{"formula": "Zn2MgO3", "sg": "P3m1", "case": "+2.4% uniaxial strain along [11-20]", "observed": "Zn2MgO3 (alloy, P63mc): band gap 3.99 eV (film, optical transmission)", "xc": "evGW0@r2SCAN", "theoretical Eg [eV]": 3.41}
{"formula": "ZrTiSe3Te", "sg": "Cm", "case": "-1% biaxial strain in the (100) plane", "xc": "HSE06", "theoretical Eg [eV]": 0.00}
{"formula": "Al2La4O", "sg": "I4/mmm", "case": "+2.4% shear strain between [110] and [001]", "xc": "HISS", "theoretical Eg [eV]": 0.00}
{"formula": "CdNi7", "sg": "Fm-3m", "xc": "PBEsol+SOC", "theoretical Eg [eV]": 0.00}
{"formula": "vacancy-ordered double perovskite cesium hexabromotellurate", "case": "+0.75% uniaxial strain along [001]", "observed": "unstrained Cs2TeBr6 (Fm-3m): optical gap 1.9 eV (powder, absorption edge)", "xc": "r2SCAN0", "theoretical Eg [eV]": 3.59}
{"formula": "CuMgSTe", "sg": "P4/mmm", "case": "at 4.5 GPa", "xc": "PBEsol", "theoretical Eg [eV]": 0.00}
{"formula": "Cr3Si-type AlMo3", "observed": "band gap 0 eV (A15, a metal, no gap)", "xc": "PBEsol", "theoretical Eg [eV]": 0.00}
{"formula": "Fe4MnV", "sg": "F-43m", "case": "on the lattice of VMoFe4", "xc": "optB88-vdW", "remark": "doubtful", "theoretical Eg [eV]": 0.00}
{"formula": "AlPt2Ca2", "sg": "Immm", "case": "+0.75% uniaxial strain along [001]", "xc": "PBEsol", "theoretical Eg [eV]": 0.00}
{"formula": "Sn9Si7", "sg": "P3m1", "case": "+0.75% biaxial strain in the (0001) plane", "xc": "PBEsol", "theoretical Eg [eV]": 0.00}
{"formula": "Nb2Se3", "sg": "P21/m", "case": "+2.4% biaxial strain in the (100) plane", "observed": "unstrained Nb2Se3 (P21/m): band gap 0 eV (a metal, no gap)", "xc": "HSE06", "theoretical Eg [eV]": 0.00}
{"formula": "WO2", "sg": "Pbcn", "case": "on the lattice of TiO2", "xc": "LAK", "theoretical Eg [eV]": 0.00}
{"formula": "Ca2Sr2Sb2S", "sg": "I4/mmm", "case": "+4.5% shear strain between [001] and [110]", "xc": "PBEsol", "theoretical Eg [eV]": 0.68}
{"formula": "NbW3S5Te3", "sg": "P3m1", "case": "+3% biaxial strain in the (0001) plane, other dimensions held", "xc": "LDA", "theoretical Eg [eV]": 0.00}
{"formula": "Ta2WVTe8", "sg": "P3m1", "case": "-0.8% biaxial strain in the (0001) plane", "xc": "rev-vdW-DF2", "theoretical Eg [eV]": 0.00}
{"formula": "Ga5H9", "sg": "I4mm", "case": "at 1 GPa", "xc": "HSEsol", "theoretical Eg [eV]": 2.97}